DFT results

Q: What does HSE give for wurtz-stannite Cu2CdSiS4?
A: The theoretical VBM–CBM gap is 2.37 eV.
In experiments on it, the band gap is 2.45 eV (orthorhombic).

Q: What does r2SCAN+rVV10 give for InGaAl3Sb5 in No. 8 (biaxial ε_∥ = -0.8%, (001) plane)?
A: The conduction-band effective mass is 0.17 m0.

Task: estimate the LAK result for B2 TaRu in No. 221.
Answer: density of electronic states g(E) within roughly 0.2 eV on either side of the Fermi level 1.536 states/eV per atom and Fermi-surface average of v_F 3.360 10⁵ m/s

Task: estimate the GGA-PBEsol result for Zn7S5SeTe in No. 160.
Answer: density of electronic states g(E) within roughly 0.4 eV on either side of the Fermi level 0.147 states/eV per atom

Task: estimate the evGW0@r2SCAN result for Cd6S5Te in No. 146 (+1% uniaxial strain parallel to [1-100]).
Answer: theoretical VBM–CBM gap 1.99 eV

Task: estimate the MACE-MPA-0 (machine-learned potential) result for Ta3NbN5 in No. 8.
Answer: atomic volume 11.4 Å³ per atom

Q: What does GGA-PBEsol give for D022 VAl3?
A: The bulk modulus is 127 GPa.

Task: estimate the r²SCAN result for La4Co2ZnCd2 in No. 6.
Answer: lattice parameter along the a axis 7.548 Å, unit cell dimension b 3.856 Å, lattice constant c 8.140 Å, D_calc 7.156 g cm⁻³, avg. NN distance r_NN 2.774 Å and cell angle beta (conventional cell) 109.3 °

Task: estimate the GGA-PBEsol result for Ca2AgBiS4 in No. 10.
Answer: polycrystalline transverse sound velocity 2.440 km s⁻¹ and Debye temperature Θ_D from the average sound velocity 289.3 K

Q: What does PET-MAD-S 1.6 (machine-learned potential) give for Bi2O2Se in No. 139 (+0.75% uniaxial strain parallel to [100])?
A: The strain energy E_s is 0.408 meV/atom and the uniaxial stress σ (positive in tension) is 0.932 GPa.

Task: estimate the r2SCAN+rVV10 result for TaSnPtS6 in No. 156.
Answer: atomic volume 20.6 Å³ per atom

Task: estimate the HSE06+D3(BJ) result for C10H4Sb2S2 in No. 14 (remark: doubtful: it includes the strain energy of another functional's geometry).
Answer: formation enthalpy 0.49 eV/atom

Q: What does r²SCAN give for Sc2Ru4GaSn in No. 123?
A: The formation enthalpy is -0.49 eV/atom.

Task: estimate the r²SCAN result for zavaritskite (BiOF).
Answer: softest optical mode frequency at q = 0 (negative if unstable) 61.57 cm-1

Q: What does r²SCAN give for CuF2 in No. 205?
A: The density of electronic states g(E) within roughly 0.4 eV on either side of the Fermi level is 0.487 states/eV per atom, the spin polarization near the Fermi level is -100 % and the maximum spin magnetic moment on a single atom is 0.755 μB.
As measured, CuF2 (P21/c) has an ordered moment of 0.75 μB (for Cu, at 1.9 K, by neutron diffraction, on a powder).

Task: estimate the PBEsol+SOC result for VNi5As in No. 123.
Answer: magnetization M 0.13 Bohr magnetons per atom

Task: estimate the rev-vdW-DF2 result for ZrSn2Se6 in No. 163.
Answer: theoretical VBM–CBM gap 0.00 eV

Q: What does OFR2 give for ScTaP2 in No. 123?
A: The formation enthalpy is -1.04 eV/atom.

Q: What does HSE give for Rb2Ge2Se5 in No. 14 (in the K2Ge2Se5 lattice)?
A: The avg. NN distance r_NN is 2.548 Å and the mean first-shell distance ⟨R⟩ for the Rb site is 3.534 Å.

Q: What does GGA-PBEsol give for Y4Pd2ZnGa in No. 166 (remark: without LO-TO splitting)?
A: The highest optical phonon frequency at Γ is 169 cm-1.

Task: estimate the r²SCAN result for TaMo7 in No. 123.
Answer: lattice parameter along the a axis 4.481 Å, lattice constant c 6.354 Å, D_calc 11.10 g cm⁻³, avg. NN distance r_NN 2.741 Å, shortest Mo–neighbor distance in the first coordination shell 2.735 Å and longest center-to-vertex distance in the Mo coordination polyhedron 2.758 Å

Q: What does LDA (VWN) give for cubic perovskite PbVO3?
A: The density of electronic states g(E) within roughly 0.2 eV on either side of the Fermi level is 0.370 states/eV per atom, the spin polarization near the Fermi level is 13.11 % and the maximum spin magnetic moment on a single atom is 0.272 μB.

Q: What does r2SCAN+rVV10 give for InGa6P4As3 in No. 160 (remark: doubtful: it includes the strain energy of another functional's geometry)?
A: The formation enthalpy is -0.44 eV/atom.

Q: What does r²SCAN give for NbV3Mo2Si2 in No. 25 (+1% uniaxial strain parallel to [010])?
A: The atomic volume is 14.1 Å³ per atom.

Task: estimate the sX-LDA result for In3GaAl6As6Sb4 in No. 5.
Answer: theoretical VBM–CBM gap 1.00 eV

Task: estimate the rev-vdW-DF2 result for V2Nb2S5Se3 in No. 6.
Answer: formation enthalpy -0.98 eV/atom

Q: What does GGA-PBEsol give for HfMnRhCo in No. 216?
A: The formation enthalpy is -0.38 eV/atom.

Task: estimate the r2SCAN+rVV10 result for Kr in No. 229 (1.5 GPa).
Answer: theoretical VBM–CBM gap 8.12 eV
Measurements on Kr (solid, Fm-3m) at ambient pressure find a band gap of 11.7 eV (from Wannier series limit, n=2 and 3 lines, optical exciton series).

Q: What does r²SCAN give for rhombohedral LaCrO3?
A: The magnetization M is 0.00 Bohr magnetons per atom.

Q: What does r2SCAN+D3(BJ) give for CF4 phase II (+1.5% biaxial strain in (001), no Poisson relaxation)?
A: The strain energy E_s is 0.279 meV/atom and the mean in-plane stress σ_∥ (positive = tensile) is 0.223 GPa.

Task: estimate the r2SCAN+rVV10 result for Ti8Fe6IrPt in No. 139 (-3% biaxial strain in (110), no Poisson relaxation).
Answer: density of electronic states g(E) within roughly 0.4 eV on either side of the Fermi level 0.703 states/eV per atom

Task: estimate the PET-OMat-S (machine-learned potential) result for Hf3CuCo2 in No. 164.
Answer: C44 44.74 GPa, Poisson's ratio (Voigt–Reuss–Hill average) 0.359, polycrystalline longitudinal sound velocity 4.074 km s⁻¹, polycrystalline transverse sound velocity 1.912 km s⁻¹ and Debye temperature Θ_D from the average sound velocity 254.1 K